Calculated properties

Cu2InGaO4 (P2/m) by DFT (LDA) -> lowest optical phonon at the zone centre (negative if imaginary) 40.46 cm⁻¹
wurtzite GaP, +5.4% shear, axes [0001] and [11-20] by PBE0 -> calculated band gap 2.67 eV; vs measured: GaP (P63mc): band gap = 2.19 eV (nanostructure, film, 10 K, photoluminescence excitation)
Hf4AgCu (C2/m), uniaxial [001] strain of -3% by DFT-PBEsol -> lattice constant a 11.94 Å, lattice constant b 3.170 Å, lattice constant c 6.161 Å, density 13.05 g/cm³, mean distance to the nearest neighbour 2.868 Å, shortest distance from Cu to its first shell of neighbours 2.852 Å
RbYOSe (Pmm2) by DFT-r2SCAN -> volume 30.3 Å³ per atom
AgAuCrO3 (C2/c) by DFT-r2SCAN -> magnetic moment 0.35 μB per atom
LaYH6O6 (P-6) by DFT-PBEsol (remark: doubtful: the cell is unstable against strain in DFT) -> elastic constant C11 106.5 GPa, elastic constant C12 45.73 GPa, elastic constant C13 53.73 GPa, elastic constant C33 152.2 GPa, elastic constant C44 -94.63 GPa
BiSbSe3 (R3m) by r2SCAN+rVV10 -> electron effective mass 0.14 electron masses
V2SnO6 (R3m) by PBE+U -> volume 15.0 Å³ per atom
Sr2SI2 (Ibam) by DFT-PBE -> lattice constant a 8.267 Å, lattice constant b 12.62 Å, lattice constant c 7.824 Å, density 3.751 g/cm³, mean distance to the nearest neighbour 3.043 Å
AgCu3Pd2Sn2 (R3m) by WC -> density of states within about 0.2 eV of the Fermi level 0.330 states/eV per atom
Zr2Au2In (P4/mbm), keeping the Zr2Ni2In lattice by DFT (LDA) -> calculated band gap 0.00 eV
YTaBr2Cl6 (P1) by DFT (LDA) (remark: doubtful) -> hole mass (harmonic mean over directions) 2.201 m_e
ZnSc2O4 (Fd-3m) by rigid-ion Morse (force field) -> volume 11.8 Å³ per atom
Mg4ZnO5 (R-3m), uniaxial [0001] strain of -1.5% by rigid-ion Morse (force field) -> energy relative to the unstrained cell 1.752 meV/atom, uniaxial stress, positive in tension -3.962 GPa
MgZnGe2O6 (C2/c), keeping the MgZnSi2O6 lattice by DFT-PBEsol (remark: doubtful) -> hole mass (harmonic mean over directions) 3.325 m_e
Ti2NbCo8Cu (Pmm2), (001)-plane biaxial strain: +2% by DFT-PBEsol -> volume 11.8 Å³ per atom
ZnIn2O4 (Pnma), at 4.5 GPa by DFT-PBEsol -> lattice constant a 10.41 Å, lattice constant b 3.246 Å, lattice constant c 10.26 Å, density 6.880 g/cm³, mean distance to the nearest neighbour 1.989 Å, shortest distance from O to its first shell of neighbours 1.856 Å
InTaS2Se2, sheet by DFT-PBE -> formation energy -0.63 eV per atom
LiGaS2 (P3m1) by HSE03 -> calculated band gap 1.49 eV; vs measured: LiGaS2 (Pna21): band gap = 4.15 eV
SrCaHf2O6 (Cmmm) by MACE-MPA-0+D3(BJ) (machine-learned potential) -> shear modulus (Hill average) 98.82 GPa, Young's modulus (Hill average) 246.9 GPa, Poisson's ratio (Hill average) 0.249, longitudinal speed of sound in a polycrystal 6.400 km/s, transverse speed of sound in a polycrystal 3.698 km/s, elastic Debye temperature 515.3 K
Cr2Te3 (R-3) by DFT-r2SCAN -> density of states within about 0.2 eV of the Fermi level 0.206 states/eV per atom, spin polarisation near the Fermi level 55.18 %, largest spin moment on one atom 3.186 μB; vs measured: Cr2Te3 (P-31c): ordered moment = 2.1 μB (for Cr, neutron diffraction)
TiNbS4 (P-6m2) by PBE+rVV10L -> calculated band gap 0.00 eV
BaMoO3 (Pm-3m), at 20 GPa by DFT-r2SCAN -> lattice constant a 3.926 Å, density 7.720 g/cm³, mean distance to the nearest neighbour 2.126 Å; vs measured: BaMoO3 (cubic perovskite, Pm-3m) at ambient pressure: density = 7.08 g/cm³ (theoretical density); BaMoO3 (perovskite type, Pm-3m) at ambient pressure: a = 4.04 Å
rock salt AlN by DFT-PBE -> bulk modulus 254 GPa; vs measured: bulk modulus = 295 GPa (powder, diamond anvil cell equation of state)
WMo3 (Pmma), uniaxial [001] strain of +3.6% by DFT-PBEsol -> lattice constant a 3.119 Å, lattice constant b 4.370 Å, lattice constant c 9.191 Å, density 12.50 g/cm³, mean distance to the nearest neighbour 2.685 Å, shortest distance from W to its first shell of neighbours 2.685 Å
IrAgCuAl9 (P4mm), +2.25% biaxial strain in the (001) plane, other dimensions held by PBEsol+SOC -> calculated band gap 0.00 eV
SnSeS (P1), (001)-plane biaxial strain: +1% by r2SCAN+D3(BJ) -> electron effective mass 0.33 electron masses
CuAu-I-type Ga2SbAs, (100)-plane biaxial strain: +0.8% by DFT-PBEsol -> lattice constant c 5.948 Å, density 5.361 g/cm³, mean distance to the nearest neighbour 2.538 Å, shortest distance from As to its first shell of neighbours 2.507 Å, longest distance from As to its first shell of neighbours 2.517 Å, strain normal to the (100) plane -0.500 %
NaNbN2 (R-3m) by HSE06@PBE -> calculated band gap 2.10 eV
BaSrV2S6 (P-6m2) by DFT-PBE -> formation energy -1.31 eV per atom
Pb4SSeTe2 (C2/m) by DFT (LDA) -> volume 29.0 Å³ per atom
CsAlSeTe (Fmmm), uniaxial [010] strain of +1.5% by DFT-PBE -> volume 36.0 Å³ per atom